DFT results

The point defect O_i^0 in Ba2BiTaO6 (space group R-3) (40 atoms per supercell) was studied in HSE06, where its calculated widest gap in the density of states around E_F equals 3.822 eV and its calculated E_gap (HOMO-LUMO) equals 3.822 eV. Measurements on Ba2BiTaO6 (R-3) find a band gap of 3.2 eV (film, 40 nm, optical absorption).
Within r2SCAN, Cs3SbTe3 (space group R3m) is found to have a calculated widest gap in the density of states around E_F of 1.517 eV and a calculated E_gap (HOMO-LUMO) of 1.517 eV.
A neutral S vacancy (site 1 of 3) in Mg2Zn3S3Te2 (space group R3m) (30-atom cell) was studied in HLE16, where its calculated widest gap in the density of states around E_F equals 1.447 eV and its calculated E_gap (HOMO-LUMO) equals 1.447 eV.
Within HSE12s, the point defect O_i^0 in InAlO2 (space group R-3m) (28 atoms per supercell) is found to have a calculated widest gap in the density of states around E_F of 1.428 eV and a calculated E_gap (HOMO-LUMO) of 1.428 eV.
A neutral Sn-on-Si antisite (next to 1 Ge, 2 Si and 1 Sn) in Si5Ge4Sn (space group C2) (40-atom cell) was studied in r2SCAN, where its calculated widest gap in the density of states around E_F equals 0.590 eV and its calculated E_gap (HOMO-LUMO) equals 0.590 eV.
Within r2SCAN, Te substituting for As in Ga4P3As (space group P2221) (1 in 4) is found to have a calculated widest gap in the density of states around E_F of 1.424 eV and a calculated E_gap (HOMO-LUMO) of 0.000 eV. Experiment gives GaP0.75As0.25 (alloy, F-43m) a band gap of 2.12 eV (300 K, indirect, single-crystal epitaxial film, optical measurement).
Within PBE0, the point defect N_O (4-fold site) in CaTiO3 (space group Imma) (1 of 24 replaced) (remark: doubtful) is found to have a calculated widest gap in the density of states around E_F of 2.749 eV. In the lab, undoped CaTiO3 (orthorhombic perovskite, Pnma) shows a band gap of 3.46 eV.
The point defect v_O^0 (site 2 of 4) in SrSnO3 (space group C222_1) (40 atoms per supercell) was studied in DD-PBE0, where its calculated widest gap in the density of states around E_F equals 2.342 eV and its calculated E_gap (HOMO-LUMO) equals 2.342 eV. When undoped SrSnO3 (Pnma) is measured, the band gap is 4.0 eV (approximate value).